DFT results

Crystal; Symmetry; Case; measured; Functional; Theoretical smallest direct gap [eV]
BaSr₂Ti₂SnO₉; P3m1, trigonal; +3% biaxial strain in the (11-20) plane; -; PBE; 2.619
MgLaScO₄; I4mm, tetragonal; on the lattice of MgLaLuO4; -; mBJ; 3.968
monoclinic HfO₂; P2₁/c, monoclinic; -1% biaxial strain in the (010) plane; unstrained HfO2 (monoclinic, P21/c): smallest direct gap 5.61 eV (powder, 300 K, diffuse reflectance); HSE06@PBE; 6.012
MoWO₆; P4mm, tetragonal; -; -; HSE06@PBE; 1.785
high-pressure hexagonal Li₂CO₃; -; -; Li2CO3 (C2/c): optical gap 7.5 eV (roughly, between 7.1 and 7.6 eV by the onset's assumed shape, at 295 K, by reflection electron energy loss spectroscopy); r2SCAN; 4.831
GeSi2N4; Pm; +3% biaxial strain in the (001) plane; -; PBEsol; 3.430
ScInN₂; P3m1, trigonal; -; -; GW (G₀W₀@PBE); 2.160
MoSeTe; P-6m2; -1% biaxial strain in the (0001) plane; -; B3LYP; 1.468
LiNaO; P4/nmm, tetragonal; -; -; PBE0@PBE; 5.731
TiSiO₄; Cmmm, orthorhombic; -; -; GW (G₀W₀@PBE); 2.785
BaAl2ZrO6; R32; at 4 GPa; -; PBEsol; 3.087
CsCNO; Pnma, orthorhombic; -; -; HSE06@PBE; 5.879
BiSbTe₃; R3m, rhombohedral; +1.5% shear strain between [11-20] and [1-100]; -; HSE03; 0.282
HfGe2SiO8; Pm; -; -; r²SCANh; 3.435
KAgBr₂; P3̄m1, trigonal; -; -; PBE+D3(BJ); 2.404
K₂AgBi; Cmcm, orthorhombic; +1.5% uniaxial strain along [100], other dimensions held; -; PBEsol; 0.884
Ge₃Si₃N₈; Cc, monoclinic; -; -; r²SCAN+D3(BJ)-ATM; 3.699
K₄Ag₂AsBi; Amm2, orthorhombic; +3% biaxial strain in the (001) plane; -; HSE06@PBE; 1.675
VCoSi; F4̄3m, cubic; -1% biaxial strain in the (001) plane; -; GW (G₀W₀@PBEsol); 1.710
Li2GaAlO4; C2/m; +3% biaxial strain in the (010) plane; -; mBJ; 6.493
TiSi3O8; P3m1; +1.2% uniaxial strain along [1-100]; -; LDA; 4.328
Mg4H2O5; P-3m1; +0.5% uniaxial strain along [1-100]; -; HSE06@PBE; 6.123
GeSiO₄; Cmmm, orthorhombic; +2% biaxial strain in the (001) plane, other dimensions held; -; GW (G₀W₀@PBE); 4.806
SnSi₂O₆; C2, monoclinic; -; -; HSE06@PBE; 5.273